Computed values

Ba2CaWO6 in R-3
functional: r2SCAN meta-GGA
density: 6.66 g/cm³
energy above competing phases: -69 meV/atom
cohesive energy: 6.19 eV/atom

RbH in No. 63
functional: DD-RSH-CAM with spin-orbit coupling
theoretical band gap: 5.28 eV
experimental value: RbH (Fm-3m): optical gap = 4.91 eV (at an unstated temperature, by optical transmission)

Li2Ge3ON4 in No. 4
functional: HSE06 hybrid DFT
theoretical least direct gap: 4.47 eV

LiThCuP2 in P3m1
functional: r2SCAN meta-GGA
volume: 19.0 Å³ per atom

Ba8Pt3As in No. 164, wavelength: 633, thickness: 200
functional: DFT (PBEsol)
least plasma energy over polarisations: 1.32 eV
ratio of the second-greatest to the greatest of the three principal plasma energies: 0.67
reflectance at 633 nm: 35 %
plasmonic quality −ε1/ε2 at 633 nm: 0.00
lightness L*: 63
redness a*: 2

CaIn2P2 in No. 187, NM calculation
functional: r2SCAN meta-GGA
volume: 25.1 Å³ per atom
experimental value: CaIn2P2 (P63/mmc): volume = 24.39 Å³/atom (90 K, diffraction)

PbNb2CF2 in No. 164, wavelength: 633, thickness: 10
functional: DFT (PBEsol)
least plasma energy over polarisations: 0.14 eV
width of the clear window above the lowest plasmon: 0.00 eV
reflectance at 633 nm: 64 %
plasmonic quality −ε1/ε2 at 633 nm: 0.51
lightness L*: 80
redness a*: 4

K2Ca3Si3O10 in No. 15
functional: r2SCAN meta-GGA
electronic permittivity: 2.82
lowest optical vibration: 82 cm⁻¹
highest vibration at Γ, with the longitudinal shift: 1091 cm⁻¹
polar coupling factor 1/ε∞ − 1/ε0: 0.254

GeSi3 in I-42d
functional: r2SCAN meta-GGA
theoretical least direct gap: 0.84 eV

CuGaAl in No. 216, wavelength: 350, thickness: 10
functional: r²SCAN, from the optical spectrum
plasma energy of the free electrons: 8.41 eV

WMoO6 in No. 7
functional: r²SCAN+rVV10
net moment: 0.00 μB per atom

BaPd2Ge2 in I4/mmm
functional: r²SCAN, from the optical spectrum
plasma energy of the free electrons: 4.90 eV